How well do first-principles methods describe C2H6N8O4 (P-1)?

Volume
- calculated, r2SCAN+rVV10: 9.76 Å³/atom
- expt.: 10.32 Å³/atom (150 K, diffraction)